1. monoclinic NaLiPb$_{2}$S$_{3}$ (No. 8): rVV10 (remark: doubtful) hole effective mass (harmonic mean over directions) 1.512 m₀
2. tetragonal PdAu$_{4}$Ag$_{3}$ (No. 139), (001) in-plane biaxial strain of +1.2%: DFT-HSE06 V/N 17 Å³/atom
3. monoclinic BaBiF$_{6}$ (No. 12): MS-PBEl theoretical energy band gap 0.0 eV
4. δ-Sb$_{2}$Te, +4.5% [11-20]/[1-100] shear strain: r²SCAN-L density of electronic states g(E) within roughly 0.2 eV on either side of the Fermi level 0.092 states/eV per atom
5. rhombohedral TlGaF$_{6}$ (No. 148), (0001) in-plane biaxial strain of +1.5%: revM06 theoretical energy band gap 7.2 eV
6. tetragonal HfCrAl$_{6}$ (No. 123): DFT-PBEsol V/N 16 Å³/atom
7. tetragonal Li$_{3}$SbO$_{4}$ (lithium orthoantimonate) (No. 139): vdW-DF2 V/N 10 Å³/atom [experiment: Li3SbO4 (P2/c): volume = 9.49 Å³/atom (293 K, diffraction)]
8. IrSi (Pm-3m), on the lattice of CoSi: DFT-PBEsol density of electronic states g(E) within roughly 0.2 eV on either side of the Fermi level 0.912 states/eV per atom, average v$_{F}$ 3.996 10⁵ m/s, elastic stiffness constant C$_{11}$ 420.7 GPa, elastic stiffness constant C$_{12}$ 890.5 GPa, elastic stiffness constant C$_{44}$ 292.2 GPa
9. graphite (carbon) (No. 194), uniaxial strain ε = -0.75% along [1-100]: r²SCAN+rVV10 power reflection coefficient at 589 nm 27.11 %, real part of the complex refractive index at 589 nm 2.510, k at 589 nm 1.206, real part of the complex refractive index at 193 nm 0.813, k at 193 nm 0.648 [experiment: unstrained C (graphite, P63/mmc): refractive index = 2.52 (at 550 nm, ellipsometry)]
10. WTeO6 (P4/mmm): TPSS (remark: doubtful: it includes the strain energy of another functional's geometry) heat of formation -1.4 eV per atom
11. orthorhombic MnFeGeO$_{4}$ (No. 74): PBE+U heat of formation -1.9 eV per atom
12. orthorhombic WCu$_{3}$ (No. 59), keeping the WNi$_{3}$ lattice: TPSS density of electronic states g(E) within roughly 0.4 eV on either side of the Fermi level 0.738 states/eV per atom
13. tetragonal YPd$_{5}$Se (No. 123): BEEF-vdW density of electronic states g(E) within roughly 0.2 eV on either side of the Fermi level 0.530 states/eV per atom
14. hexagonal W$_{2}$MoSe$_{6}$ (No. 187), (0001) in-plane biaxial strain of -1.5%: HSE06+D3 V/N 20 Å³/atom
15. rhombohedral CaRhF$_{6}$ (No. 166): TM (remark: doubtful: it includes the strain energy of another functional's geometry) heat of formation -2.4 eV per atom
16. monoclinic Pt$_{3}$S$_{3}$TeSe$_{2}$ (No. 8), (001) in-plane biaxial strain of -0.8%: DFT-HSE06 density of electronic states g(E) within roughly 0.2 eV on either side of the Fermi level 0.091 states/eV per atom
17. triclinic C$_{14}$H$_{12}$O$_{8}$S$_{4}$ (No. 2), uniaxial strain ε = +2.4% along [100]: rVV10 hole effective mass (harmonic mean over directions) 2.160 m₀, energy relative to the unstrained structure 0.230 meV atom⁻¹, stress along the uniaxial loading direction (positive for tension) 0.330 GPa
18. tetragonal Ga$_{2}$Al$_{4}$P$_{3}$Sb$_{3}$ (No. 115), (001) in-plane biaxial strain of -2.4%: DFT-PBEsol theoretical energy band gap 0.3 eV
19. rhombohedral MgZrO$_{3}$ (magnesium zirconate) (No. 167): LAK (remark: doubtful: it includes the strain energy of another functional's geometry) heat of formation -3.4 eV per atom
20. HfV2SnS8 (P2/m), spins ferromagnetic: SCAN+rVV10 (remark: doubtful: it includes the strain energy of another functional's geometry) heat of formation -1.0 eV per atom
21. cubic Ru$_{3}$Si (No. 225): DFT-PBEsol density of electronic states g(E) within roughly 0.2 eV on either side of the Fermi level 1.362 states/eV per atom, average v$_{F}$ 2.406 10⁵ m/s, spin polarization near the Fermi level 7.28 %, largest local magnetic moment (spin contribution) 0.935 μ_B
22. monoclinic C$_{6}$H$_{6}$S$_{6}$ (No. 14): vdW-DF-cx electron band mass 1.63 m₀
23. trigonal Nb$_{4}$Ta$_{3}$Mo$_{2}$ (No. 164), under 6 GPa pressure: HSEsol+SOC V/N 16 Å³/atom
24. orthorhombic CF$_{4}$ (carbon tetrafluoride) (No. 43): PBE0 theoretical minimum direct band gap 12.56 eV
25. hexagonal molybdenum disilicide, uniaxial strain ε = +3% along [0001]: Hartree-Fock theoretical energy band gap 5.5 eV
26. tetragonal Ta$_{3}$Ru (No. 123), (001) in-plane biaxial strain of -1.5%: DFT-PBEsol V/N 16 Å³/atom
27. trigonal Mg$_{2}$NbO$_{3}$ (No. 164): PET-OMat-S (machine-learned potential) bulk modulus K 186 GPa
28. MnTaSe3 (P21/m): rVV10 a 7.017 Å, lattice parameter b 3.460 Å, cell length c 9.363 Å, density 7.367 g/cm^3, avg. NN distance r$_{NN}$ 2.540 Å, conventional-cell β 110.3 °
29. orthorhombic Hf$_{3}$TiCr$_{2}$Si$_{4}$ (No. 38): MS1 density of electronic states g(E) within roughly 0.2 eV on either side of the Fermi level 0.433 states/eV per atom
30. orthorhombic Mg$_{2}$MoSe$_{5}$ (No. 63), under 15 GPa pressure: DFT-PBEsol density 6.279 g/cm^3, avg. NN distance r$_{NN}$ 2.445 Å, Se-site bond distance averaged over the first neighbor shell 2.556 Å
31. orthorhombic Ta$_{2}$Ag (No. 69): WC density of electronic states g(E) within roughly 0.2 eV on either side of the Fermi level 0.671 states/eV per atom, average v$_{F}$ 4.575 10⁵ m/s
32. orthorhombic NiAg$_{5}$ (No. 65): PET-OMat-S (machine-learned potential) lowest zone-centre optic mode frequency (negative when imaginary) 91.50 1/cm